r2SCAN meta-GGA gives MoSi2-type TaNi2 a volume of 13 Å³/atom. As measured, it has a volume of 13.23 Å³/atom (diffraction).

r2SCAN meta-GGA gives B2 PdAl a volume of 14 Å³/atom.

r2SCAN meta-GGA predicts that lithium cerium nitride (Li2CeN2) (P-3m1) has a volume of 12 Å³/atom.

r2SCAN meta-GGA gives SrLaGa3 (Cmcm) a volume of 27 Å³/atom.

r2SCAN meta-GGA predicts that strontium gallium oxide (SrGa12O19) (P63mc) has a volume of 10 Å³/atom.

r2SCAN+rVV10 predicts that BiSeCl (Pnma) has a volume of 27 Å³/atom.

r2SCAN meta-GGA gives the Y-Mn-Ga-Al compound YMn4Ga4Al4 (I4/mmm) a volume of 16 Å³/atom.

r2SCAN+rVV10 gives Li2GaBS4 (I-4) a volume of 17 Å³/atom.

r2SCAN+U+rVV10 gives rubidium molybdenum bromide (RbMoBr6) (R-3m) a volume of 32 Å³/atom.

r2SCAN+rVV10 predicts that Sc3AsTe3 (P21/m) has a volume of 27 Å³/atom.

r2SCAN meta-GGA predicts that Mg2Ga2Se2S3 (P-3m1) has a volume of 22 Å³/atom.

HSE06 hybrid DFT gives potassium gallium telluride (KGaTe) (Imma) a volume of 38 Å³/atom.